{"compound": "CoSi (cobalt silicide)", "space_group": "P213", "system": "in the VSi lattice", "method": "HSE06", "G_Hill [GPa]": 59.20, "Young's modulus E in the Hill approximation [GPa]": 117.6, "C11 [GPa]": 97.47, "C12 [GPa]": 9.31, "C44 [GPa]": 72.12, "Voigt-Reuss-Hill Poisson ratio ν_VRH": -0.007, "observed": "unstrained CoSi (P213): C11 = 345.3 GPa (single crystal, 300 K), C12 = 133.2 GPa (single crystal, 6.5 K, sound velocities), C44 = 115.9 GPa (single crystal, 300 K)"}
{"compound": "Ba5Sb2OSe", "space_group": "P4/mmm", "method": "r2SCAN", "bulk modulus K [GPa]": 37}
{"compound": "FeRu4In5", "space_group": "P4/mmm", "system": "at 10 GPa", "method": "AM05", "DOS near EF (about ±0.2 eV) [states/eV per atom]": 1.089, "DOS spin polarization near EF [%]": -26.27, "highest spin magnetic moment among all atomic sites [μ_B]": 1.965}
{"compound": "MgHgSe2", "space_group": "R3m", "method": "r2SCAN-L", "volume per atom [Å3/atom]": 28.1}
{"compound": "Ba2SrRu3O9", "space_group": "R-3m", "system": "at 6 GPa", "method": "rVV10", "DOS near EF (about ±0.4 eV) [states/eV per atom]": 0.599}
{"compound": "Ga3AlN3P", "space_group": "R3m", "method": "PBEsol", "remark": "without LO-TO splitting", "maximum zone-center phonon frequency (no LO-TO splitting) [cm⁻¹]": 588}
{"compound": "C18H12IN3O3", "space_group": "P-1", "method": "r2SCAN+D3(BJ)-ATM", "volume per atom [Å3/atom]": 10.6}
{"compound": "LaYMn4Si4 (lanthanum yttrium manganese silicide)", "space_group": "Cmmm", "method": "r2SCAN", "density [g/cc]": 5.600, "mean distance to the closest neighbouring atom [Å]": 2.533, "cell length a [Å]": 5.585, "unit cell dimension b [Å]": 10.63, "c [Å]": 5.592, "average Mn-site bond length (4 nearest neighbors) [Å]": 2.401}
{"compound": "ZrTiTa2Si4Ge4", "space_group": "Pmm2", "method": "SOGGA", "remark": "doubtful: it includes the strain energy of another functional's geometry", "E_form [eV per atom]": -0.48}
{"compound": "CrIr2Sn", "space_group": "Fm-3m", "method": "r2SCAN", "E_form [eV per atom]": -0.13}
{"compound": "ScGa2AlN4 (scandium gallium aluminum nitride)", "space_group": "Pm", "system": "at p = 4 GPa", "method": "PBEsol", "calculated Eg [eV]": 2.90}
{"compound": "Ta4RhSi (tantalum rhodium silicide)", "space_group": "I422", "method": "r2SCAN", "lowest optical-branch frequency at the BZ center (negative for an imaginary mode) [cm⁻¹]": 92.77}
{"compound": "SrMg4O5 (strontium magnesium oxide)", "space_group": "C2/m", "system": "under biaxial strain of +3% in the (001) plane", "method": "rigid-ion Morse (force field)", "volume per atom [Å3/atom]": 11.5}
{"compound": "Nb2SeS", "space_group": "Cm", "system": "under biaxial strain of +1% in the (001) plane", "method": "r2SCAN", "cell length a [Å]": 6.793, "unit cell dimension b [Å]": 6.875, "c [Å]": 12.12, "density [g/cc]": 7.255, "mean distance to the closest neighbouring atom [Å]": 2.554, "shortest bond length from Se to its first coordination sphere [Å]": 2.568}
{"compound": "Zr6ZnSb2 (zirconium zinc antimonide)", "space_group": "P-62m", "method": "PBEsol", "E_form [eV per atom]": -0.58}
{"compound": "Cu3Ni", "space_group": "P63/mmc", "method": "LAK", "DOS near EF (about ±0.2 eV) [states/eV per atom]": 0.453}
{"compound": "ZrTiGe2Se2", "space_group": "P4mm", "system": "in the ZrTiSi2Se2 lattice", "method": "PBEsol", "C44 [GPa]": 91.41, "Voigt-Reuss-Hill Poisson ratio ν_VRH": 0.240, "longitudinal sound velocity vl (polycrystalline) [km s⁻¹]": 5.989, "transverse wave speed cT in a polycrystalline solid [km s⁻¹]": 3.503, "Debye temperature (elastic) [K]": 450.9}
{"compound": "Ga4AsBi3", "space_group": "P-43m", "method": "SCAN", "DOS near EF (about ±0.2 eV) [states/eV per atom]": 0.081}
{"compound": "W-Ru compound W11Ru", "space_group": "Immm", "method": "PET-OMAD-S (machine-learned potential)", "E_form [eV per atom]": 0.05}
{"compound": "Pt3NiS8", "space_group": "R-3m", "method": "LDA", "remark": "doubtful: the gap is so narrow that the bands may be crossed or inverted", "calculated smallest valence-to-conduction band gap at the same k-point [eV]": 0.281}
{"compound": "Co3Pd2", "space_group": "R-3m", "system": "no spin", "method": "PBEsol", "DOS near EF (about ±0.4 eV) [states/eV per atom]": 2.308}
{"compound": "AlAsSiS", "space_group": "P3m1", "system": "(0001) biaxial strain, ε∥ = +1%, ε⊥ = 0", "method": "HSE06+BSE", "reflectivity at 589 nm [%]": 26.88, "refractive index at 589 nm": 3.153}
{"compound": "Sr-Au-Sn compound Sr2Au6Sn", "space_group": "Fm-3m", "method": "MS1", "DOS near EF (about ±0.2 eV) [states/eV per atom]": 0.345}
{"compound": "ScCr2AlO6 (scandium chromium aluminum oxide)", "space_group": "R3", "system": "under uniaxial strain of +0.8% in the [0001] direction", "method": "MGGAC", "magnetization M [Bohr magnetons per atom]": 0.60}
{"compound": "Mn-Ni-Zn compound MnNi2Zn", "space_group": "R-3m", "method": "PBEsol", "remark": "not the ground state", "volume per atom [Å3/atom]": 11.5}
{"compound": "SmIn2O4Cl", "space_group": "P4/mmm", "method": "HSE06", "calculated Eg [eV]": 0.00}
{"compound": "YCuSnS3 (yttrium copper tin sulfide)", "space_group": "P21/m", "method": "PBEsol", "remark": "doubtful", "electron effective mass m* [m0]": 0.53}
{"compound": "Co2ScO6", "space_group": "P-31m", "system": "on the lattice of Co2BiO6", "method": "HSE06", "calculated Eg [eV]": 0.00}
{"compound": "SrCa3Ir2Ag2N2", "space_group": "Fmmm", "method": "PBEsol", "lowest optical-branch frequency at the BZ center (negative for an imaginary mode) [cm⁻¹]": 21.64}
{"compound": "Nb2GaC MAX phase", "space_group": "P63/mmc", "system": "+0.5% uniaxial strain along [0001]", "method": "r2SCAN", "DOS near EF (about ±0.2 eV) [states/eV per atom]": 0.416, "ΔE vs. the undeformed cell [meV/atom]": 0.199, "uniaxial normal stress (compression negative) [GPa]": 1.004}
{"compound": "Mn-Fe-Pt compound Mn3FePt2", "space_group": "P4/mmm", "method": "vdW-DF-cx", "magnetization M [Bohr magnetons per atom]": 1.80}
{"compound": "Rb2NaFeBr6", "space_group": "Fm-3m", "system": "on the lattice of Cs2NaFeBr6", "method": "mBEEF", "highest spin magnetic moment among all atomic sites [μ_B]": 3.956}